Simulation summary

[AM05] MgZn2O3 [I-4m2]: mean atomic volume = 12.0 Å³/atom
[PBEsol0] InGa2Al2Sb5 [I-4m2, #119]: elastic constant C33 = 88.58 GPa, elastic constant C44 = 41.07 GPa, ν_VRH = 0.262, theoretical Vickers hardness (Hv, empirical model) = 4.919 GPa, longitudinal wave velocity of the polycrystalline aggregate = 4.412 km s⁻¹, transverse elastic wave velocity in the polycrystal = 2.506 km s⁻¹
[PET-MAD-S 1.6 (machine-learned potential)] Zr3C2 [C2/m]: formation enthalpy = -0.91 eV per atom
[DFT-r2SCAN] AuLiCuPSe4 [I-4, #82]: electron effective mass = 0.14 m0
[PET-OMat-S (machine-learned potential)] Ta2WN3 [P-62c, #190] (remark: without LO-TO splitting): highest Γ-point phonon frequency = 679 cm-1
[DFT-r2SCAN] CaAg2GeS4 [I222, #23]: lowest ω_opt(Γ) (< 0 if imaginary) = 51.80 cm-1
[DFT (LDA)] Ag2Fe2TeS3 [C2, #5] (remark: not the ground state; doubtful): formation enthalpy = -0.19 eV per atom
[DFT-r2SCAN] Cu4TiTe4 [I-42m, #121]: lattice constant a = 5.956 Å, lattice parameter c = 12.06 Å, ρ = 6.308 g/cm^3, ⟨dNN⟩ = 2.570 Å, min. Cu–1NN distance = 2.549 Å, longest Cu–X distance (X = first-shell neighbor) = 2.851 Å
[B1WC] CsOsF6 [R-3m, #166]: mean atomic volume = 19.0 Å³/atom
[DFT-r2SCAN] PdNiGe [P4/nmm, #129], uniaxial [001] strain of -0.5%: mean atomic volume = 13.5 Å³/atom
[DFT-HSE06] scheelite-type CaWO4, uniaxial [001] strain of +2%: mean atomic volume = 13.3 Å³/atom; vs experiment: unstrained CaWO4 (I41/a): volume = 13.02 Å³/atom (298 K, diffraction)
[DFT (LDA)] V3Mo5 [P4/mmm] (remark: doubtful: the average over energy may be far from the value at the Fermi level itself, and can even change the other way): electronic density of states near the Fermi level (within about 0.2 eV) = 0.569 states/eV per atom
[DFT-r2SCAN] ScAl2GaN4 [Pmm2], on the lattice of YAl2GaN4: lowest ω_opt(Γ) (< 0 if imaginary) = 163.7 cm-1, ε∞ (isotropic average) = 5.290, directionally averaged long-wavelength refractive index = 2.300
[DFT-PBEsol] Co4Ni [Immm, #71], ε_biax = -1.2% in the (100) plane: electronic density of states near the Fermi level (within about 0.2 eV) = 1.074 states/eV per atom, near-EF spin polarization = -71.58 %, highest spin moment of any atom = 1.666 Bohr magnetons, strain energy per atom = 4.395 meV/atom, average of the two in-plane principal stresses (tension taken as positive) = -5.926 GPa
[DFT-PBEsol] SrPb2Bi [P4/mmm], +1.6% biaxial strain in the (110) plane: average electron speed at the Fermi level = 6.377 10⁵ m/s, strain energy per atom = 4.069 meV/atom, average of the two in-plane principal stresses (tension taken as positive) = 1.293 GPa
[DFT-HSE06] K2ZnGeCl6 [R3, #146]: mean atomic volume = 34.2 Å³/atom